Calculated properties

Crystal; Space group; System; experiment; Functional; Remark; Result
intermetallic PtAgCuAl; Pmmm, No. 47; -1% biaxial strain in the (001) plane; -; LDA; -; mean atomic volume 14 Å³/atom
HfTa3C2N2; P3m1, No. 156; -; -; RPBE; -; density of states within about 0.2 eV of the Fermi energy 0.432 states/eV per atom
In3TeSeS; Cm; +2% biaxial strain in the (100) plane; -; PET-MAD-S 1.6+D3(BJ) (machine-learned potential); -; "strain-induced change in total energy 3.212 meV/atom; mean in-plane stress (negative in compression) 0.805 GPa"
Td-WTe2; -; -; formation enthalpy = -38 kJ/mol (single crystal, 298.15 K, fluorine combustion calorimetry); MACE-MPA-0 (machine-learned potential); doubtful: it includes the strain energy of another functional's geometry; formation energy -0.1 eV atom⁻¹
Ga2NP; P-4m2, No. 115; -; -; SCAN; -; mean atomic volume 15 Å³/atom
magnesium bismuth tin oxide MgBi2SnO6; R3, No. 146; -; -; MACE-MPA-0 (machine-learned potential); -; mean atomic volume 14 Å³/atom
potassium lithium chromium oxide K3LiCr2O8; P-3m1, No. 164; -; -; SevenNet-0 (machine-learned potential); without LO-TO splitting; highest phonon wavenumber at q = 0 (without LO–TO splitting) 962 1/cm
Ge6TeS2Se3; Cm, No. 8; -; -; PBE; doubtful: the gap is so narrow that the bands may be crossed or inverted; computed electronic band gap 0.1 eV
BaAl2HfO6; P4/mmm; -; -; r2SCAN+rVV10; -; mean atomic volume 10 Å³/atom
lanthanum bismuth aluminum oxide LaBiAl2O6; R32, No. 155; -; -; PBEsol; -; orientationally averaged effective hole mass (harmonic average) 1.737 m0
ferroelectric orthorhombic HfO2; -; -2% biaxial strain in the (001) plane; -; PBEsol; -; CBM effective mass 2.01 m0
intermetallic CoAuCu2Sn4; P2/m, No. 10; -1% biaxial strain in the (001) plane; -; PBEsol; -; "density of states within about 0.2 eV of the Fermi energy 0.493 states/eV per atom; strain-induced change in total energy 2.025 meV/atom; mean in-plane stress (negative in compression) -1.502 GPa"
Ga6TeS2Se3; -; ultrathin sheet; -; HSE06@PBE; doubtful; electron affinity χ 3.5 eV
ZB GaAs; -; -; volume = 22.59 Å³/atom (diffraction); PBEsol; -; mean atomic volume 23 Å³/atom
tungsten molybdenum telluride WMoTe4; -; ultrathin sheet; -; PBEsol; -; electron affinity χ 3.7 eV
zirconium ruthenium cobalt germanide ZrRuCo5Ge6; Cmm2, No. 35; -; -; SCAN; doubtful: it includes the strain energy of another functional's geometry; formation energy -0.3 eV atom⁻¹
scandium indium nitride Sc3In2N5; R-3m, No. 166; -2.4% uniaxial strain along [0001]; -; PBEsol; -; "unit-cell edge length a 3.251 Å; c lattice constant 37.98 Å; ρ 6.229 g cm⁻³; average nearest-neighbor distance 2.246 Å; minimum distance from In to its nearest neighbors 2.303 Å; maximum first-shell bond length around indium 2.304 Å"
silver vanadium niobium oxide Ag2VNbO6; Fm-3m, No. 225; -; -; vdW-DF; -; orientationally averaged effective hole mass (harmonic average) 1.596 m0
SiC; P63/mmc, No. 194; -; -; non-SCC DFTB (tight binding); -; relative energy E_rel (reference: P3m1 structure) 1021 meV/atom
Bi4S3Se3; -; ultrathin sheet; -; HSE06@PBE; -; computed electronic band gap 1.9 eV
indium aluminum phosphide In3Al2P5; R3m, No. 160; -; -; PBE; -; formation energy -0.4 eV atom⁻¹
Na3H6TaO7; R3, No. 146; -; -; PBE; -; CBM effective mass 0.55 m0
LaYRu6Sn4; P6/mmm; -; -; PBEsol; -; "density of states within about 0.4 eV of the Fermi energy 1.090 states/eV per atom; spin polarisation of the electronic states near the Fermi level -7.18 %; max. atomic spin moment ms 0.220 μ_B"
YMn3Nb3Ge6; P6mm; -; -; PBEsol; -; "unit-cell edge length a 5.381 Å; c lattice constant 8.339 Å; ρ 7.688 g cm⁻³; average nearest-neighbor distance 2.560 Å; minimum distance from Nb to its nearest neighbors 2.691 Å; maximum first-shell bond length around niobium 2.798 Å"